First-principles data

VHf₂N₃ (space group Immm, #71), ISPIN = 1 by DFT-PBE → density of states within about 0.4 eV of the Fermi level 0.521 states/eV per atom
Fe₂ZnSr₃O₆ (space group P4/mmm, #123) by DFT-PBEsol → density of states within about 0.4 eV of the Fermi level 0.388 states/eV per atom, spin polarisation near the Fermi level -69.93 %, largest spin moment on one atom 2.821 μB
V₃TiO₈ (space group C2/m, #12), applied [100]–[010] shear of +1.5% by MS2 → density of states within about 0.4 eV of the Fermi level 0.235 states/eV per atom, spin polarisation near the Fermi level 98.66 %, largest spin moment on one atom 0.995 μB
Pt₃CoSi₈ (space group Pmmm, #47) by DFT-PBEsol → density of states within about 0.4 eV of the Fermi level 0.186 states/eV per atom
Co₉NbTa₂ (space group P3̄m1, #164), (101̄0) biaxial strain, ε = +1% by DFT-PBE → density of states within about 0.4 eV of the Fermi level 1.117 states/eV per atom, energy relative to the unstrained cell 3.361 meV/atom, mean in-plane stress, positive in tension 4.620 GPa
SbB2N3 (space group P-6m2), on the lattice of AlB2N3 by rev-vdW-DF2 (remark: doubtful) → density of states within about 0.4 eV of the Fermi level 0.251 states/eV per atom
TcReB₄ (space group C2/m, #12), +1.5% (001) biaxial strain, out-of-plane dimension fixed by DFT-PBE → density of states within about 0.4 eV of the Fermi level 0.228 states/eV per atom
Nb₂CN (space group Amm2, #38) by DFT-PBEsol → density of states within about 0.4 eV of the Fermi level 0.414 states/eV per atom
Ge₇C (space group P3m1, #156), applied [0001]–[11̄00] shear of +1.5% by DFT-PBE (remark: doubtful) → density of states within about 0.4 eV of the Fermi level 0.120 states/eV per atom
In₂Pt₁₀CS (space group Pmmm, #47) by LDA (VWN) → density of states within about 0.4 eV of the Fermi level 0.396 states/eV per atom
Mo₃NbS₄Se₄ (space group P3m1, #156) by GFN1-xTB (tight binding) → density of states within about 0.4 eV of the Fermi level 0.255 states/eV per atom, shear modulus (Hill average) 21.19 GPa, Young's modulus (Hill average) 55.79 GPa, elastic constant C11 133.9 GPa, elastic constant C12 31.47 GPa, elastic constant C13 11.22 GPa
CoCu4 (space group P-1) by revPBE → density of states within about 0.4 eV of the Fermi level 0.773 states/eV per atom, largest spin moment on one atom 1.522 μB
LuVIn (space group Fmm2) by SCAN → density of states within about 0.4 eV of the Fermi level 0.519 states/eV per atom, largest spin moment on one atom 2.585 μB
W2GeSi3 (space group Cmmm), at 7.5 GPa by DFT-PBEsol → density of states within about 0.4 eV of the Fermi level 0.148 states/eV per atom
ordered VW₀.₅Mo₀.₅S₄ (space group P6̄m2, #187), -1% strain applied along the [11̄00] axis by PBE+D3(BJ) → density of states within about 0.4 eV of the Fermi level 0.300 states/eV per atom, spin polarisation near the Fermi level -18.04 %, largest spin moment on one atom 0.595 μB, energy relative to the unstrained cell 1.082 meV/atom, uniaxial stress, positive in tension -2.042 GPa
ordered NiGe₀.₂₅Si₀.₇₅ (space group P2₁/m, #11) by DFT-PBE → density of states within about 0.4 eV of the Fermi level 0.304 states/eV per atom
NiCo₃Si₈ (space group Pmmm, #47) by revPBE → density of states within about 0.4 eV of the Fermi level 0.274 states/eV per atom
La3Ta2N3O4 (space group I-4m2), -2.25% uniaxial strain along [110] by DFT-PBE → density of states within about 0.4 eV of the Fermi level 0.263 states/eV per atom
HfNb₃O₈ (space group Immm, #71) by DFT-PBEsol → density of states within about 0.4 eV of the Fermi level 0.305 states/eV per atom, energy relative to the Cmmm order -39.16 meV/atom
Sn₂Si₄C₃Ge₃ (space group Cm, #8), (010) biaxial strain, ε = +2.4% by DFT-PBEsol → density of states within about 0.4 eV of the Fermi level 0.264 states/eV per atom, energy relative to the unstrained cell 10.81 meV/atom, mean in-plane stress, positive in tension 3.029 GPa
CrTiHf₂N₄ (space group P2/m, #10), (100) biaxial strain, ε = +0.5% by DFT-PBE → density of states within about 0.4 eV of the Fermi level 0.421 states/eV per atom, largest spin moment on one atom 1.726 μB, energy relative to the unstrained cell 0.752 meV/atom, mean in-plane stress, positive in tension 2.320 GPa
RuIr2NbO8 (space group Cmm2), +0.8% uniaxial strain along [001] by DFT-PBE → density of states within about 0.4 eV of the Fermi level 0.427 states/eV per atom, spin polarisation near the Fermi level -3.19 %, largest spin moment on one atom 0.364 μB, energy relative to the unstrained cell 0.548 meV/atom, uniaxial stress, positive in tension 2.135 GPa
Cr₅TaN₆ (space group C2/m, #12) by DFT (LDA) → density of states within about 0.4 eV of the Fermi level 0.632 states/eV per atom
Hf2Ti6CN3 (space group C2/m), -1.5% uniaxial strain along [100] by DFT-PBEsol → density of states within about 0.4 eV of the Fermi level 0.529 states/eV per atom, energy relative to the unstrained cell 2.109 meV/atom, uniaxial stress, positive in tension -3.302 GPa
MnN (space group I4̄m2, #119) by WC → density of states within about 0.4 eV of the Fermi level 0.871 states/eV per atom, largest spin moment on one atom 1.367 μB [expt.: MnN (theta-MnN, tetragonally distorted NaCl type, I4/mmm): ordered moment = 3.3 μB (for Mn, 300 K, neutron powder diffraction)]
SnTe₂ (space group Fd3̄m, #227) by DFT (LDA) → density of states within about 0.4 eV of the Fermi level 0.695 states/eV per atom
WGe2SiO8 (space group Imm2), at 4 GPa by DFT-PBE → density of states within about 0.4 eV of the Fermi level 0.208 states/eV per atom
MnPdPtCo (space group Pmmm, #47), -2.4% strain applied along the [010] axis by DFT-PBE → density of states within about 0.4 eV of the Fermi level 1.024 states/eV per atom, largest spin moment on one atom 3.532 μB, energy relative to the unstrained cell 3.554 meV/atom, uniaxial stress, positive in tension -3.335 GPa
Cd₅Li₂ (space group P4/mbm, #127) by AM05 (remark: doubtful) → density of states within about 0.4 eV of the Fermi level 0.293 states/eV per atom
delta-MoN (space group P6₃mc, #186) by DFT-PBE → density of states within about 0.4 eV of the Fermi level 0.402 states/eV per atom
Ti₃TaSi₈ (space group Pmm2, #25) by DFT-PBEsol → density of states within about 0.4 eV of the Fermi level 0.335 states/eV per atom
Mo2VReS8 (space group Pmm2) by PBE+D3(BJ) → density of states within about 0.4 eV of the Fermi level 0.404 states/eV per atom